CsGdCdSe3 (space group Cmcm)
functional: RPBE
lattice parameter a: 4.417 angstrom
unit cell dimension b: 16.900 angstrom
c: 11.498 angstrom
experiment: a = 4.278, b = 15.832, c = 11.155 Å (153 K, diffraction, on the paper's own axes)